formula	space group	system	experiment	theory	result
LaCuOSe	P4/nmm	-	band gap 2.8 eV (ZrCuSiAs type)	r2SCAN	computed direct gap Eg,dir 1.840 eV
TiMoNiAl5	P2	-	-	PBEsol	DOS within ~0.2 eV of EF 0.636 states/eV per atom
Zr2SiC	P63/mmc	-	-	v2-sregTM	DOS within ~0.2 eV of EF 0.368 states/eV per atom
Cu2CdIn2Se5	Cm	+0.8% (001) biaxial strain	-	r2SCAN	a-axis length 21.82 Å; cell parameter along the b axis 4.195 Å; c-axis length 5.794 Å; mass per unit volume 5.616 g cm⁻³; average nearest-neighbor distance 2.482 Å; smallest first-neighbour distance of indium 2.592 Å
NiPt3Se4	Fmmm	-	-	r2SCAN	mass per unit volume 9.542 g cm⁻³; average nearest-neighbor distance 2.374 Å; a-axis length 7.153 Å; cell parameter along the b axis 7.331 Å; c-axis length 12.74 Å; mean distance between the selenium site and the 4 closest atoms 2.412 Å
Ta2TiSi2C5	P3m1	under an applied pressure of 5 GPa	-	PBEsol	computed VBM–CBM gap 0.0 eV
AlAsSiS	P3m1	-0.5% (0001) biaxial strain	-	LAK	directionally averaged hole effective mass (harmonic mean) 0.586 m₀; median optical transition energy 5.565 eV
BaCu2O2	I41/amd	-	a = 5.722, c = 10.064 Å (diffraction)	r2SCAN	mass per unit volume 5.971 g cm⁻³; average nearest-neighbor distance 1.992 Å; a-axis length 5.725 Å; c-axis length 10.06 Å; mean distance between the barium site and the 6 closest atoms 2.785 Å